Calculated properties

formula & space group & case & theory & result & measured \\
\hline
PtCe & Cmcm & - & SCAN & E_form -1.30 eV atom⁻¹ & formation enthalpy = -207.6 kJ/mol (298 K, high temperature calorimetry) \\
Ni2In-type GaPtMn & - & - & DFT-r2SCAN & E_form -0.66 eV atom⁻¹ & - \\
half-Heusler SnNiHf & - & - & BEEF-vdW & bulk modulus B 123 GPa & - \\
SrO2 & I4/mmm & - & PBE0 & atomic volume 13.9 A^3/atom & volume = 13.76 Å³/atom (diffraction) \\
SnSr2Se5 & P21212 & - & DFT-PBE & atomic volume 28.1 A^3/atom & volume = 26.99 Å³/atom (293 K, diffraction) \\
B2 RuSc & - & - & optB86b-vdW & E_form -0.55 eV atom⁻¹ & formation enthalpy = -89 kJ/mol, or -0.4612 eV/atom (powder, direct synthesis calorimetry) \\
perovskite BaZrS3 & Pnma & - & vdW-DF3-opt2 & atomic volume 24.6 A^3/atom & - \\
Pb2RbBr5 & I4/mcm & geometry: r2SCAN-rVV10 & G0W0 from r2SCAN & calculated band gap 4.77 eV & optical gap = 3.51 eV (tetragonal layered, powder, optical absorption spectroscopy) \\
Na2CdSnS4 & C2 & - & HSE06+D3 & atomic volume 25.1 A^3/atom & - \\
hexagonal MnHoO3 & P63cm & - & r2SCAN+rVV10 & stiffness matrix element C33 355 GPa; stiffness matrix element C44 104 GPa; stiffness matrix element C66 58.3 GPa & - \\
CsCl-type CsI & Pm-3m & - & DFT-r2SCAN & atomic volume 49.0 A^3/atom & volume = 47.62 Å³/atom (diffraction) \\
rock-salt SmS & Fm-3m & 4f electrons in the valence & r2SCAN+rVV10 & stiffness matrix element C33 163 GPa; stiffness matrix element C44 29.3 GPa; stiffness matrix element C66 29.3 GPa & C44 = 25 GPa (cubic) \\
W5B21 & P63/m & - & optB86b-vdW & atomic volume 8.6 A^3/atom & - \\
LaSbS2Br2 & P21/c & - & SCAN & E_form -1.49 eV atom⁻¹ & - \\
CdYb2S4 & Fd-3m & - & vdW-DF2 & E_form -1.51 eV atom⁻¹ & - \\
aragonite CaCO3 & Pnma & - & r2SCAN+D3 & atomic volume 11.1 A^3/atom & volume = 11.35 Å³/atom (diffraction) \\